Simulation summary

Calculations on ZrAuZn (Amm2) with HISS yield a density of states within about 0.4 eV of the Fermi level of 0.489 states/eV per atom. Calculations on FePtNi₄ (P2/m) with HISS yield a density of states within about 0.4 eV of the Fermi level of 0.249 states/eV per atom, a spin polarisation near the Fermi level of -22.20 % and a largest spin moment on one atom of 3.557 μB. Calculations on Ga (R3̄m) (under 1 GPa pressure) with r2SCAN meta-GGA yield a density of states within about 0.4 eV of the Fermi level of 0.216 states/eV per atom. Calculations on BaIn₂ (P6₃/mmc) with vdW-DF3-opt2 (remark: doubtful) yield a density of states within about 0.4 eV of the Fermi level of 0.209 states/eV per atom. Calculations on Sr₂LaFe₃O₉ (P3̄m1) with r2SCAN+SOC yield a density of states within about 0.4 eV of the Fermi level of 0.222 states/eV per atom, a largest spin moment on one atom of 3.481 μB and a largest orbital moment on one atom, in size of 0.024 μB. When Sr2LaFe3O9 (P-3c1) is measured, the ordered moment is 2.53 μB (for Fe, 5 K, neutron powder diffraction). Calculations on Si₆GeCSn₄ (C2) with OFR2 yield a density of states within about 0.4 eV of the Fermi level of 0.127 states/eV per atom. With DFT-LDA, we obtain for ordered LaPtSb₀.₂₅As₀.₇₅ (Imm2) a density of states within about 0.4 eV of the Fermi level of 0.414 states/eV per atom. With DFT (PBEsol), we obtain for ordered Rh₅Zn₀.₅Cd₀.₅ (I4/mmm) a density of states within about 0.4 eV of the Fermi level of 1.221 states/eV per atom, a shear modulus (Hill average) of 121.9 GPa, a Young's modulus (Hill average) of 313.4 GPa, a highest zone-centre vibration of the computed cell of 237.5 cm⁻¹, an energy of mixing from Rh5Zn and Rh5Cd in the P4/mmm structure of 9.944 meV/atom and a Poisson's ratio (Hill average) of 0.286. With r2SCAN meta-GGA, we obtain for Ga₄AlBN₂As₄ (Cm) a density of states within about 0.4 eV of the Fermi level of 0.067 states/eV per atom, a highest zone-centre vibration of the computed cell of 621.3 cm⁻¹ and an energy of mixing from Ga2AlNAs2 and Ga2BNAs2 in the P3m1 structure of 20.18 meV/atom. With r2SCAN meta-GGA, we obtain for Sc₂PdAu₃ (P4mm) a density of states within about 0.4 eV of the Fermi level of 0.417 states/eV per atom. Calculations on SrPdAgGe₂ (F222) with AM05 yield a density of states within about 0.4 eV of the Fermi level of 0.456 states/eV per atom. With HSE06 hybrid DFT, we obtain for AuCu (C2/m) a density of states within about 0.4 eV of the Fermi level of 0.226 states/eV per atom.